According to r2SCAN+U, CsPb₂PuO₆ in R3 has a distance to the convex hull of 157 meV/atom and a mass density of 7.35 g/cm^3.

At the r2SCAN level, Fe2RhPt6 in C2/m shows a free-carrier plasma frequency of 4.16 eV, a √⟨v_F²⟩ of 3.64 ×10⁵ m/s, a product of resistivity and mean free path of 12.4 ×10⁻¹⁶ Ω m², a min. plasma freq. of 3.85 eV, a largest principal value of ωp of 4.41 eV and a best-axis ρλ of 10.6 ×10⁻¹⁶ Ω m².

At the r2SCAN level, Ta₄WMo in P4/mmm shows a calculated Eg^SOC of 0.00 eV.

At the r2SCAN level, HfTiZn₄ in Pmmm shows a hafnium 5d occupation number per atom of 3.8, a mean energy of the filled hafnium 5d states measured from the Fermi level of -2.09 eV, a titanium 3d occupation number per atom of 3.2, a mean energy of the filled titanium 3d states measured from the Fermi level of -1.35 eV, a zinc 3d occupation number per atom of 9.9 and a mean energy of the filled zinc 3d states measured from the Fermi level of -7.36 eV.

According to r2SCAN, Sr₂RhPtIn₄ in Amm2 has a Re(ε) at 633 nm of -2.3 and a dielectric loss factor ε″ at 633 nm wavelength of 12.

At the r2SCAN level, FrTaB2O6 in Pmn21 shows a distance to the convex hull of 0.0 meV/atom, a mass density of 5.86 g/cm^3 and a DFT+SOC formation energy of -2.771 eV atom⁻¹.

At the r2SCAN+U shifted to the HSE06 gap level, RaCo₂(PO₄)₂ in R3̄ shows a direct absorption edge (α = 1 μm⁻¹) of 4.30 eV, a calculated onset–gap separation (E_onset − E_gap) of 0.34 eV, a direct absorption edge (α = 10 μm⁻¹) of 5.72 eV, an α at 589 nm (direct transitions only) of 0.00 per μm and a η_max of an ideal 0.5 μm thick solar cell (direct transitions only) of 0.0 %.

According to r2SCAN, ScHf3Ni2 in Pmc21 has a shortest Hf–Ni distance of 2.51 Å and a shortest Sc–Ni distance of 2.58 Å.

According to r2SCAN+rVV10, PtRh₃Te₈ in C2/m has an interband part of Im ε(ω) at a photon energy of 3 eV of 12 and an interband part of Im ε(ω) at a photon energy of 5 eV of 5.5.

At the r2SCAN level, CuPSe₃ in P4₂/mnm shows a formation enthalpy of -0.1 eV atom⁻¹.

According to r2SCAN, Ta3GaSi in Cmmm has a C44 of 150 GPa, a C55 of 153 GPa and a C66 of 121 GPa.

At the r2SCAN level, Mg₄Ir₂B₃ in C2/m shows a DOS at EF of 0.27 per eV per atom.

According to HSE06, Cs₂UBr₅F in Cm has a calculated electronic band gap of 3.3 eV.

At the r2SCAN level, CaSiB in P6̄m2 shows a width of the hyperbolic frequency range of 0.09 eV and an interband ε2 averaged over 800–2500 nm of 2.7.

At the r2SCAN level, HfTa3B4 in Pmm2 shows a C44 of 238 GPa, a C55 of 207 GPa and a C66 of 264 GPa.

According to r2SCAN, Ag₈SnSe₆ in Pmn2₁ has an n-type DOS effective mass of 0.089 m₀, a conduction band effective density of states Nc at room temperature of 6.6e+17 cm⁻³, an energy of the next conduction band above the lowest one of 0.85 eV, a hole effective mass of 2.0 m₀, a hole density-of-states effective mass of 3.5 m₀ and a valence band effective density of states Nv at room temperature of 1.7e+20 cm⁻³.

At the r2SCAN level, Sc₅Ge₂Bi in I4/mcm shows an abs(m_spin) on Sc (SOC) of 0.23 Bohr magnetons and a total spin magnetic moment with spin-orbit coupling of 2.05 μB per formula unit.

At the r2SCAN level, double perovskite Sr₂InOsO₆ shows a maximum local spin magnetic moment μ_spin within a sphere of 1.38 Bohr magnetons and an energy of the lowest competing magnetic order relative to the lowest altermagnetic order of -1.6 meV per magnetic atom. When it is measured, the ordered moment is 1.77 μB (powder, for Os, neutron diffraction).

At the r2SCAN level, La₂RhGa₄Sn₂ in I4/mmm shows an interband ε2 averaged over 800–2500 nm of 34.

According to r2SCAN, Zr₄SnC₂Bi in P6̄m2 has a Bi quadrupolar coupling constant CQ (absolute value) of 548 MHz and a highest Bi NQR frequency of 91.3 MHz.

According to r2SCAN+rVV10 shifted to the HSE06 gap, C10H6N4O5Zn in P-1 has a refractive index for 589 nm light polarised at an angle of 30° to the a-axis of 1.60, a refractive index for 589 nm light polarised at an angle of 64° to the b-axis of 2.31 and a n(589 nm) at 28° from c of 2.31.

According to r2SCAN, CaCO₃ in Pnma has a formation enthalpy of -2.4 eV atom⁻¹. In experiments on it, the formation enthalpy is -1207.1 kJ/mol (aragonite).

According to r2SCAN+U, SrNi₂V₂O₈ in I4₁cd has a calculated electronic band gap of 3.2 eV.

At the r2SCAN level, TiMnPt₁₄ in P4/mmm shows a DOS at EF of 1.11 per eV per atom.